{"formula": "KNb4O5F", "sg": "P4/mmm", "xc": "DFT (r2SCAN)", "volume [Å³/atom]": 13.2, "measured": "volume 13.15 Å³/atom (diffraction)"}